Calculated properties

vdW-DF3-opt2 gives Hg5ZnS2Te4 (P3m1, #156) an average volume per atom of 31.3 Å³/atom.
Experiment gives HfRu (Pm-3m) a volume of 16.77 Å³/atom (diffraction). LDA predicts that B2 HfRu has an average volume per atom of 16.1 Å³/atom.
PBEsol predicts that FeWP2 (P6_3/mmc, #194) has a cell length a of 3.251 angstrom, a c of 11.26 angstrom, a ρ of 9.725 g/cm³, a mean nearest-neighbour distance of 2.295 angstrom and a mean Fe–neighbor distance (6 nearest neighbors) of 2.239 angstrom.
r2SCAN+rVV10 predicts that Pd4TeS (P-3m1) (2 + 2 superlattice) has an average volume per atom of 17.6 Å³/atom.
rMS-RPBEl predicts that RhPtAg (P2/m, #10) (superlattice, 1/1 stacking) has an E_form of 0.09 eV/atom.
PBEsol predicts that Mg2ZnAl2 (P2/m, #10) has a ρ of 3.072 g/cm³, a mean nearest-neighbour distance of 2.787 angstrom and a mean Zn–neighbor distance (12 nearest neighbors) of 2.985 angstrom.
HSE06+D3(BJ) predicts that a sheet of Ni3GeTe2 has an electronic DOS in a window of about ±0.2 eV centered on the Fermi energy of 0.392 states/eV per atom.
r2SCAN predicts that HfNbMn2 (P4/mmm, #123) (remark: doubtful: two programs disagree under PBEsol) has an index of refraction n for 589 nm light of 4.827, a k (589 nm) of 3.109 and a k (193 nm) of 2.860.
HSE06 gives Mg4NiPdAl2 (P-3m1, #164) (superlattice, 2/2 stacking) (remark: doubtful: the k-mesh, or the interpolation on it, may be too coarse) an electronic DOS in a window of about ±0.4 eV centered on the Fermi energy of 0.267 states/eV per atom.
PET-OMat-S (machine-learned potential) gives HfVNi2Ge2 (Pmm2, #25) (superlattice, 2/2 stacking) an average volume per atom of 14.3 Å³/atom.
PBEsol predicts that CrMoB3 (C2/m) (2 + 2 superlattice) has a mean Cr–neighbor distance (7 nearest neighbors) of 2.247 angstrom and a mean Mo–neighbor distance (7 nearest neighbors) of 2.299 angstrom.
MACE-MPA-0 (machine-learned potential) gives NiMoAs2 (P6_3/mmc, #194) an elastic constant C44 of 104.4 GPa, a Γ-point frequency of the computational cell's topmost phonon branch of 238.3 cm⁻¹, a polycrystalline Poisson's ratio ν (Hill average) of 0.303, a vL (polycrystal) of 5.778 km s⁻¹, a speed of sound (shear waves, polycrystal) of 3.071 km s⁻¹ and a Debye temperature from elastic wave velocities of 409.9 K.